First-principles data

At the r2SCAN level, Ag2HgSF2 (Cmcm) shows a cell volume per atom of 19.0 A^3/atom. According to r2SCAN, ZnAu2Y (#166) has a cell volume per atom of 19.9 A^3/atom. According to r2SCAN, NaInB2F8 (#147) has a cell volume per atom of 14.9 A^3/atom. According to r2SCAN, Mo4InSe8 (#216) has a cell volume per atom of 21.6 A^3/atom. At the r2SCAN level, Rh5MnSc6 (#71) shows a cell volume per atom of 17.0 A^3/atom. At the r2SCAN level, Eu2(CO3)2(C2O4)·2H2O (#38) shows a cell volume per atom of 13.4 A^3/atom. In experiments on it, the volume is 13.10 Å³/atom (101 K, diffraction). At the r2SCAN level, NpCe2K3N6 (#12) shows a cell volume per atom of 17.4 A^3/atom. According to r2SCAN, AlFeCrV (#216) has a cell volume per atom of 12.4 A^3/atom.